silver orthovanadate (Ag3VO4) (space group I-42m, no. 121) was studied in DFT-r2SCAN, where its formation energy from the elements equals -1.23 eV/atom.
Ti2OSe2 (space group P-3m1) was studied in r²SCAN+rVV10, where its formation energy from the elements equals -1.85 eV/atom.
the cerium europium erbium nitride Ce3EuErN5 (space group P2_1/m, no. 11) was studied in DFT-r2SCAN, where its formation energy from the elements equals -1.69 eV/atom.
Within DFT-r2SCAN, the hafnium carbide Hf5C2 (space group Cm, no. 8) is found to have a formation energy from the elements of -0.65 eV/atom.
Within DFT-r2SCAN, the gadolinium oxide Gd4O5 (space group P4_2mc, no. 105) is found to have a formation energy from the elements of -3.37 eV/atom.
Within DFT-r2SCAN, Ca3GeS5 (space group Cmc2_1, no. 36) is found to have a formation energy from the elements of -1.68 eV/atom.
Within r²SCAN+rVV10, YBi2SbTe6 (space group F222, no. 22) is found to have a formation energy from the elements of -0.55 eV/atom.
Mn2Fe3Ga intermetallic (space group P-3m1, no. 164) was studied in DFT-r2SCAN, where its formation energy from the elements equals 0.07 eV/atom.
Within DFT-r2SCAN, CoPdS2 (space group C2) is found to have a formation energy from the elements of -0.43 eV/atom.
Within DFT-r2SCAN, the iron aluminum germanide Fe2Al2Ge (space group I4/mmm, no. 139) is found to have a formation energy from the elements of -0.04 eV/atom.
gallium orthovanadate (GaVO4) (space group P3_121, no. 152) was studied in DFT-HSE06, where its formation energy from the elements equals -2.23 eV/atom.
Within r²SCAN+rVV10, the aluminum molybdenum telluride Al2MoTe4 (space group Cmcm, no. 63) is found to have a formation energy from the elements of -0.38 eV/atom.
Within DFT-r2SCAN, Cs35Au36 intermetallic (space group Pmm2, no. 25) is found to have a formation energy from the elements of -0.34 eV/atom.
ThC (space group Cmcm) was studied in DFT-r2SCAN, where its formation energy from the elements equals -0.30 eV/atom. Experimentally, ThC (Fm-3m) has a formation enthalpy of -123.8 kJ/mol (298 K, standard enthalpy of formation).
Within DFT-r2SCAN, nickelic oxide (Ni2O3) (space group R-3c, no. 167) is found to have a formation energy from the elements of -1.07 eV/atom. Measurements on Ni2O3 (phase not stated) find a formation enthalpy of -489.5 kJ/mol.
Within DFT-r2SCAN, Mg2Al4ZrTiN8 (space group P1) is found to have a formation energy from the elements of -1.52 eV/atom.
FeF3 (space group C2) was studied in r²SCAN+U, where its formation energy from the elements equals -2.57 eV/atom. As measured, FeF3 (trigonal, R-3c) has a formation enthalpy of -1042 kJ/mol.
B-ditantalum pentoxide (no spin) was studied in r²SCAN+rVV10, where its formation energy from the elements equals -3.13 eV/atom. When Ta2O5 (β, orthorhombic) is measured, the formation enthalpy is -2045.3 kJ/mol.
Ta2O2N (space group P-6, no. 174) was studied in DFT-r2SCAN, where its formation energy from the elements equals -2.24 eV/atom.
Within r²SCAN+U+rVV10, VSeF2 (space group R-3m, no. 166) is found to have a formation energy from the elements of -2.11 eV/atom.
IrZn4 intermetallic (space group C2/c, no. 15) (no spin) was studied in DFT-r2SCAN, where its formation energy from the elements equals -0.25 eV/atom.
Within DFT-r2SCAN, the lanthanum magnesium gallium oxide LaMg2GaO5 (space group P-1, no. 2) is found to have a formation energy from the elements of -2.92 eV/atom.
the scandium gallium oxide ScGaO (space group P-1, no. 2) was studied in DFT-r2SCAN, where its formation energy from the elements equals -2.27 eV/atom.
the barium tin molybdenum nitride Ba2SnMo2N4 (space group Cmcm, no. 63) was studied in DFT-r2SCAN, where its formation energy from the elements equals -0.67 eV/atom.